Simulation summary

MgV2S4 (space group Fd-3m) | r²SCAN | cell volume per atom 19.1 Å3/atom
RbCuF₆ (space group R3̄) | r²SCAN (remark: doubtful: two programs disagree under PBEsol) | cell volume per atom 14.6 Å3/atom
BaZrO₃ (space group R3̄) | GGA-PBEsol | Voigt–Reuss–Hill shear modulus 41.64 GPa | VRH Young's modulus 110.5 GPa | elastic tensor component C11 202.1 GPa | elastic tensor component C12 107.6 GPa | elastic tensor component C13 61.11 GPa | elastic tensor component C33 132.8 GPa [observed: BaZrO3 (Pm-3m): Young's modulus 243 GPa; BaZrO3 (cubic perovskite, Pm-3m): shear modulus 103 GPa]
ScCoC (space group P4₂/mmc), spins antiparallel between neighbouring (110) planes | DFT-LDA (remark: doubtful: it includes the strain energy of another functional's geometry) | energy difference ΔE relative to the calculation started from ferromagnetic (FM) order 8.32 meV per Co atom
Rb2FeF5 (space group P4/mmm), +3% uniaxial strain along [001] | PET-OMat-S (machine-learned potential) | E(ε) − E(0) 4.091 meV atom⁻¹ | applied uniaxial stress (σ > 0 for tension) 2.106 GPa
Na₂MgH₄ (space group I4/mmm) | r²SCAN (remark: doubtful) | effective mass of electrons 0.59 m₀
SrHfSb2O8 (space group P-3), on the lattice of SrHfP2O8 | MGGAC (remark: doubtful) | directional harmonic mean hole mass ⟨1/mh*⟩⁻¹ 2.150 m₀
Zr₄C₂AsSe (space group P6̄m2) | HSE | computed Eg 0.00 eV
NbSe₂Cl₂, 2D sheet, uniaxially strained in-plane by -1%, normal to a shortest lattice vector | HSE12 | computed smallest direct gap 2.506 eV
PdNi₂ (space group P3̄m1), biaxially strained by +0.75% in the (0001) plane | GGA-PBEsol | avg. in-plane stress (+ = tension) 2.881 GPa
SnGeSi4C4 (space group Cm), at 3 GPa | OFR2 | N(E) within ~0.2 eV of EF 0.084 states/eV per atom
NiSe₂ (space group P3̄m1) | rev-vdW-DF2 | N(E) within ~0.2 eV of EF 0.487 states/eV per atom | mean Fermi velocity ⟨vF⟩ 5.150 10⁵ m/s
C₁₁H₁₅CuCl₂N₂O₂ (space group P1) | DFT-LDA (remark: doubtful: it includes the strain energy of another functional's geometry) | heat of formation -0.31 eV/atom
AgCuIn2 (space group P-6m2) | DFT-LDA | N(E) within ~0.2 eV of EF 0.337 states/eV per atom
VAu₂ (space group Immm) | r²SCAN (remark: not the ground state; doubtful: it relaxed to a cell whose proportions differ from the given one's by over 8%) | N(E) within ~0.2 eV of EF 0.647 states/eV per atom | mean Fermi velocity ⟨vF⟩ 3.514 10⁵ m/s | spin polarization around the Fermi energy 53.48 % | Voigt–Reuss–Hill shear modulus 42.22 GPa | VRH Young's modulus 114.9 GPa | largest local magnetic moment (spin contribution) 2.119 Bohr magnetons
AgCrP₂S₆ (space group P2/c) | HSE12s (remark: not the ground state) | total magnetic moment per atom 0.30 μB per atom
Ti3NbRu3Co (space group P4mm) | r²SCAN | cell volume per atom 14.5 Å3/atom
HfSn₂S₆ (space group C2/m) | vdW-DF-cx | computed smallest direct gap 0.944 eV
CdBr2, sheet | GGA-PBEsol | average in-plane Young's modulus of the sheet 25.60 N/m
LiVPtHg (space group F4̄3m) | PET-OMat-S+D3(BJ) (machine-learned potential) | heat of formation -0.14 eV/atom
CoRuAs (space group F4̄3m) | WC (remark: doubtful) | total magnetic moment per atom 0.00 μB per atom
Y₃In₄Al₂ (space group C2/m) | r²SCAN | a 10.99 angstrom | lattice constant b 4.776 angstrom | lattice constant c 8.994 angstrom | density 6.079 g/cm3 | mean nearest-neighbour distance 2.882 angstrom | lattice parameter β (conventional cell) 115.5 degrees
C₁₈H₈N₄O₂ (space group C2/m), P = 0.5 GPa | r²SCAN (remark: doubtful) | effective mass of electrons 1.39 m₀
FeCo₃Pd₄Ni₆ (space group Pm) | SevenNet-l3i5 (machine-learned potential) | Voigt–Reuss–Hill shear modulus 57.71 GPa | VRH Young's modulus 155.2 GPa | Hill-averaged Poisson ratio 0.345 | longitudinal acoustic velocity (polycrystalline average) 5.064 km/s | polycrystalline transverse sound velocity 2.462 km/s | elastic Debye temperature θD 354.1 K